We ran HSE06@PBE on ordered Sn0.75Si0.25O2 (No. 3) and found that its calculated electronic band gap is 3.45 eV. We ran HSE06@PBE on hafnium(IV) silicate (No. 164) and found that its calculated electronic band gap is 5.47 eV. Experiment gives HfSiO4 (amorphous) a band gap of 6.0 eV. We ran mBJ on ordered Ga0.5Al1.5O3 (No. 6) and found that its calculated electronic band gap is 5.12 eV. As measured, Ga0.5Al1.5O3 (alloy, R-3c) has a band gap of 7.88 eV (film, XPS energy-loss onset). When Zr4CAs4 (No. 139) is calculated with HSEsol, the calculated electronic band gap is 0.00 eV. When ordered AlSe0.5S0.5 (No. 156) is calculated with r²SCAN+D3(BJ), the calculated electronic band gap is 1.57 eV. We ran LDA (VWN) on MoNi (No. 187) and found that its calculated electronic band gap is 0.00 eV. We ran r2SCAN on ordered ZrGe0.5Si0.5O4 (No. 143) (uniaxial strain ∥ [11-20]: +1.5%) and found that its calculated electronic band gap is 5.21 eV. We ran HSE06@PBE on InGaAl4P6 (No. 21) (+1.5% strain along [010], no Poisson relaxation) and found that its calculated electronic band gap is 2.26 eV. When zinc-blende carborundum (external pressure of 10 GPa) is calculated with GFN1-xTB (tight binding), the calculated electronic band gap is 1.90 eV. Experimentally, SiC (3C, F-43m) at ambient pressure has a band gap of 2.2 eV (bulk). We ran GW (G0W0 from PBE) on lithium gallium disulfide (No. 164) and found that its calculated electronic band gap is 2.46 eV. Measurements on LiGaS2 (Pna21) find a band gap of 3.93 eV (300 K, optical absorption). We ran PBE on YInGeSiO7 (No. 1) (+2% (001) biaxial strain, out-of-plane dimension fixed) and found that its calculated electronic band gap is 2.80 eV. When a two-dimensional crystal of ordered In0.5Ga0.5Se is calculated with HSE06, the calculated electronic band gap is 2.60 eV. We ran RPBE on tungsten(IV) sulfide (No. 194) (+3% strain along [11-20], no Poisson relaxation) and found that its calculated electronic band gap is 0.93 eV. Measurements on WS2 (layered van der Waals crystal, P63/mmc) find a band gap of 1.4 eV (300 K, ionic liquid-gated ambipolar transistor transfer curves). We ran HSE06@PBE on CsLaNF (No. 160) (uniaxial strain ∥ [11-20]: -1.5%) and found that its calculated electronic band gap is 2.47 eV. We ran PBE+D3(BJ) on PbGePAs (No. 160) (external pressure of 8 GPa) and found that its calculated electronic band gap is 0.00 eV. When YScAlN3 (No. 44) is calculated with LAK, the calculated electronic band gap is 1.21 eV. When ordered Ga0.5Al0.5N (No. 156) is calculated with GW (G0W0 from PBEsol), the calculated electronic band gap is 3.96 eV. We ran PBE on columbium (No. 229) (external pressure of 12 GPa) and found that its calculated electronic band gap is 0.00 eV. Experiment gives Nb (Im-3m) at ambient pressure a band gap of 0 eV (a metal, no gap). When ordered Ba0.5Sr0.5ZrO3 (No. 123) (external pressure of 4.5 GPa) is calculated with HSE06@PBE, the calculated electronic band gap is 5.14 eV. We ran PBEsol on Ag2Co2AlGaO6 (Pmm2) (+2.4% biaxial strain in the (001) plane) (remark: not the ground state) and found that its calculated electronic band gap is 0.00 eV. When Sn2ZnF6 (No. 71) is calculated with PBEsol, the calculated electronic band gap is 2.89 eV. We ran PBEsol on ordered Si1.5Ge1.5N4 (No. 6) (-0.75% (001) biaxial strain) and found that its calculated electronic band gap is 3.31 eV. We ran PBEsol on AlN (Fm-3m) (+2% biaxial strain in the (111) plane) and found that its calculated electronic band gap is 3.94 eV. Measurements on unstrained AlN (phase not stated) find a band gap of 6.2 eV (298 K, second group's measurement, ±0.1 eV, optical absorption). When a two-dimensional crystal of SnSSe is calculated with PBE, the calculated electronic band gap is 0.97 eV.